First-principles data

Compound, Symmetry, System, Theory, Remark, Result, measured
AuZn3, No. 166, -, PET-OMat-S (machine-learned potential), -, mean atomic volume 16 Å³/atom, AuZn3 (Pm-3n): volume = 15.43 Å³/atom (diffraction)
ordered Mg0.5Zn0.5O, No. 156, "(0001) plane strained biaxially by +1.5%, remaining dimensions unchanged", GLLB-SC, -, calculated bandgap energy 3.9 eV, "Mg0.5Zn0.5O (alloy): band gap = 4.5 eV (film, metastable solid solution)"
Na2O3S3Sb2, No. 146, -, SevenNet-l3i5 (machine-learned potential), -, mean atomic volume 19 Å³/atom, -
ordered CdSe0.25Te0.75, No. 8, (100) in-plane biaxial strain of +2.4%, PET-OMat-S (machine-learned potential), -, mean atomic volume 36 Å³/atom, -
CoFe2Ni, No. 123, (001) in-plane biaxial strain of -2.25%, DFT-LDA, -, DOS within ~0.2 eV of EF 1.335 states/eV per atom; average electron speed at the Fermi level 2.177 10⁵ m/s; spin polarisation in the vicinity of the Fermi level -75.70 %; maximum atom-resolved spin moment 2.669 μB, -
RuAl3, P-6m2, -, DFT (PBEsol), -, DOS within ~0.2 eV of EF 0.582 states/eV per atom, -
Ge5La2Mn3, No. 72, -, DFT (PBE), -, magnetic moment per atom 0.2 μB per atom, -
GdGe2V2, No. 139, lattice parameters set to GdMn2Ge2 values, DFT (PBE), -, DOS within ~0.2 eV of EF 0.582 states/eV per atom; spin polarisation in the vicinity of the Fermi level 6.96 %; maximum atom-resolved spin moment 6.815 μB, -
Si2Sn, No. 156, -, GFN1-xTB (tight binding), -, mean atomic volume 25 Å³/atom, -
LiGaW2O8, P2/c, -, PBEsol0, -, calculated minimum direct band gap 5.442 eV, -
NiAs-type CrSe, P63/mmc, +5.4% shear strain between [1-100] and [0001], DFT (PBE), not the ground state, DOS within ~0.2 eV of EF 0.593 states/eV per atom; spin polarisation in the vicinity of the Fermi level 38.21 %; maximum atom-resolved spin moment 3.561 μB; strain energy per atom 5.535 meV atom⁻¹; tangential stress 1.665 GPa, "unstrained CrSe (P63/mmc): ordered moment = 2.9 μB (powder, for Cr, in the basal plane, neutron diffraction)"
GaInSSe, No. 187, (0001) in-plane biaxial strain of +1.5%, PET-OMAD-S+D3(BJ) (machine-learned potential), -, wavenumber of the lowest-lying optical phonon at the Brillouin zone centre (negative if imaginary) 21.62 cm^-1, -
Hf3PtS8, No. 10, -, GLLB-SC, -, electron band mass 0.79 m_e, -
Sb, No. 194, -, PET-OMAD-S (machine-learned potential), -, compression modulus 55 GPa, Sb (R-3m): bulk modulus = 38.3 GPa (298 K)
2H-GaP, -, -, DFT (PBEsol), -, mean atomic volume 20 Å³/atom, GaP (F-43m): volume = 20.24 Å³/atom (diffraction)
B2 AlIr, No. 221, at a pressure of 6 GPa, r2SCAN meta-GGA, -, calculated bandgap energy 0.0 eV, -